Computed values

Ba₂LaTaO₆ (No. 12), Mn at the Ta position, 1 in 4 by HSE06 => computed widest gap near the Fermi level 2.967 eV, computed gap between filled and empty levels 0.495 eV, net spin moment of the cell 2 μB, largest spin moment on one atom 2.724 μB
CsIO₃ (No. 31) by N12 => computed band gap 3.39 eV; vs observed: CsIO3 (R3m): band gap 4.2 eV (powder)
TiAl2Cl8 (C2/c) by LDA => largest spin moment on one atom 1.394 μB
La₂PdAgGe₂ (No. 187), neutral missing La atom, 24-atom cell by r²SCAN => mean outward shift of the defect site's first shell of neighbours -0.011 Å, largest shift of a host atom 0.143 Å
Au₂Ag₆Sb, (010)-cut slab, about 13 Å thick (on the ordered crystal's own axes) by GGA-PBEsol => density of states within about 0.2 eV of the Fermi level 0.325 states/eV per atom
Sc₆PdSi₂ (No. 189) by r²SCAN => volume 20.5 Å³/atom
TiPdGe (No. 157), Ru at the Ti position, 1 in 9 by MACE-MPA-0 (machine-learned potential) => substitution energy 1.31 eV
(11-20)-oriented SrPtZn surface (No. 187), 10.8 Å film by r2SCAN+rVV10 => work function 3.20 eV